{"compound": "In3Al4Sb7", "space_group": "R3m", "method": "HSE06", "calculated band gap [eV]": 1.2}
{"compound": "GaHg₂CuTe₃S", "space_group": "Cm", "system": "+3.6% biaxial strain in the (001) plane", "method": "HSE06", "calculated band gap [eV]": 0.7}
{"compound": "CsRbK4Te2H2", "space_group": "I4/mmm", "system": "-3% uniaxial strain along [110]", "method": "PET-MAD-S 1.6 (machine-learned potential)", "average volume per atom [A^3/atom]": 32}
{"compound": "NbZn", "space_group": "P21/m", "method": "r²SCAN", "λ_e-ph": 0.459, "electron mean free path at 300 K [nm]": 5.140}
{"compound": "Ga₃InTe₂S₂", "space_group": "P3m1", "system": "+3.38% shear strain between [1-100] and [11-20]", "method": "PET-MAD-S 1.6+D3(BJ) (machine-learned potential)", "E(ε) − E(0) [meV per atom]": 2.401, "shearing stress [GPa]": 0.890}
{"compound": "MoMnFeAl", "space_group": "P4mm", "system": "+2.4% biaxial strain in the (100) plane", "method": "r²SCAN", "remark": "without LO-TO splitting", "ω_max(Γ) [cm⁻¹]": 358}
{"compound": "Zn8SnGe3O16", "space_group": "Cm", "method": "r²SCAN+D3(BJ)", "ΔE_f [eV per atom]": -1.7}
{"compound": "CoTi₅", "space_group": "P4/mmm", "method": "r²SCAN", "crystallographic density D_x [g cm⁻³]": 5.192, "⟨d_NN⟩ [Å]": 2.718, "a [Å]": 2.973, "unit-cell edge length c [Å]": 10.79, "average Co-site bond length (8 nearest neighbors) [Å]": 2.581}
{"compound": "ZnCa₂NAs", "space_group": "P2₁/m", "method": "HSE06", "calculated band gap [eV]": 1.5}
{"compound": "Bi₂Te₃", "space_group": "C2/m", "method": "r²SCAN+D3(BJ)", "average volume per atom [A^3/atom]": 36, "lab value": "Bi2Te3 (R-3m): volume = 33.95 Å³/atom (diffraction)"}
{"compound": "CuNiAs₂", "space_group": "P3̄m1", "method": "PET-OMat-S (machine-learned potential)", "bulk modulus B [GPa]": 110}
{"compound": "Al₂PbS₄", "space_group": "I422", "method": "SG4", "remark": "without LO-TO splitting", "ω_max(Γ) [cm⁻¹]": 499}
{"compound": "Ti₃Te", "space_group": "Pm3̄n", "method": "PBEsol", "lowest q = 0 optical phonon frequency ν_opt (minus sign if imaginary) [cm⁻¹]": 102.9}
{"compound": "ordered HgSe₀.₅Te₀.₅", "space_group": "P3m1", "method": "r²SCAN", "crystallographic density D_x [g cm⁻³]": 7.759, "⟨d_NN⟩ [Å]": 2.742, "a [Å]": 4.509, "unit-cell edge length c [Å]": 22.16, "average Hg-site bond length (4 nearest neighbors) [Å]": 2.766}
{"compound": "Al₅TaTi₂", "space_group": "Pmm2", "method": "r²SCAN", "room-temperature resistivity [μΩ cm]": 18}
{"compound": "RaSe", "space_group": "Fm3̄m", "system": "on the lattice of RaTe", "method": "HISS+SOC", "calculated band gap [eV]": 2.7}
{"compound": "ZrIrPdAl", "space_group": "F-43m", "method": "r²SCAN", "density of electronic states g(E) within roughly 0.2 eV on either side of the Fermi level [states/eV per atom]": 0.526, "mean Fermi velocity ⟨v_F⟩ [10⁵ m/s]": 4.822, "ħω_p (directional average) [eV]": 4.673, "bulk resistivity × MFP, directional mean [10⁻¹⁶ Ω m²]": 12.07}
{"compound": "BiSrRaAsO₆", "space_group": "R3", "method": "HSE06", "ΔE_f [eV per atom]": -1.9}
{"compound": "LiO₈", "space_group": "C2", "system": "-0.8% biaxial strain in the (001) plane", "method": "AM05", "calculated band gap [eV]": 0.0}
{"compound": "Al₄Ni₂IrPt", "space_group": "Pmm2", "method": "LDA", "average volume per atom [A^3/atom]": 13}
{"compound": "Al₄CoNiIr₂", "space_group": "Cmmm", "method": "PBEsol", "average volume per atom [A^3/atom]": 12}
{"compound": "Ta₂CTe₂", "space_group": "R3̄m", "method": "HSE06+D3(BJ)", "average volume per atom [A^3/atom]": 19}
{"compound": "Sc2PdAl6", "space_group": "P-3m1", "system": "on the lattice of Y2PdAl6", "method": "HISS", "density of electronic states g(E) within roughly 0.2 eV on either side of the Fermi level [states/eV per atom]": 0.392}
{"compound": "AuNb₂C", "space_group": "P6₃/mmc", "method": "PET-OMAD-S (machine-learned potential)", "ΔE_f [eV per atom]": -0.5}